Calculated properties

HSE06@PBE predicts that ordered Ge₀.₅Si₀.₅O₂ (space group P2₁, No. 4) (-1.6% biaxial strain in the (001) plane) has a calculated band gap E_g of 6.12 eV. HSEsol gives TiO2-II (space group Pbcn) a calculated band gap E_g of 4.17 eV. When TiO2 (Pbcn) is measured, the band gap is 3.18 eV (powder, nanostructure, valence-loss EELS and UV-VIS diffuse reflectance).